Calculated properties

1. KCO2H (Cmcm): hybrid DFT (HSE06) computed minimum vertical band gap 6.218 eV
2. CsBH4 (F-43m), (110) surface, 12.8 Å film: HISS computed minimum vertical band gap 6.770 eV
3. orthorhombic GaAlAsSb(100) slab (Pmm2, no. 25), thickness t = 14.6 Å: HISS computed minimum vertical band gap 1.502 eV
4. trigonal Ga3Al2SbN3As3(10-10) slab (P31m, no. 157), thickness t = 15.4 Å: HSEsol computed minimum vertical band gap 0.845 eV
5. trigonal P2WO8 (P-3m1, no. 164): hybrid DFT (HSE06) computed minimum vertical band gap 3.106 eV
6. Ag3AsS4 (Pmn21), (100) surface, 3.9 Å film: HISS computed minimum vertical band gap 3.229 eV
7. monoclinic BiGaO3(001) slab (P21/c, no. 14), thickness t = 11.3 Å: hybrid DFT (HSE06) computed minimum vertical band gap 4.304 eV
8. Zn3SeTe2 (Cc), (010) surface, 12.6 Å film: DFT (r2SCAN) computed minimum vertical band gap 2.039 eV
9. orthorhombic Ag2GeSiS4(110) slab (Pmn21, no. 31), thickness t = 10.3 Å: hybrid DFT (HSE06) computed minimum vertical band gap 2.925 eV
10. rhombohedral InSbO3 (R-3, no. 148), 2D form, 3-layer slab: HSE06+D3(BJ) computed minimum vertical band gap 4.296 eV
11. wolframite-type magnesium molybdate(001) slab (P2/c, no. 13), thickness t = 4.9 Å: hybrid DFT (HSE06) computed minimum vertical band gap 5.406 eV [measured: MgMoO4 (C2/m): optical gap = 4.97 eV (the energy at which the edge's Urbach tails converge, from 100 to 500 K, by optical absorption, on a single crystal)]
12. tetragonal Tl2SeCl2Br4 (I4/m, no. 87): DFT (r2SCAN) computed minimum vertical band gap 2.226 eV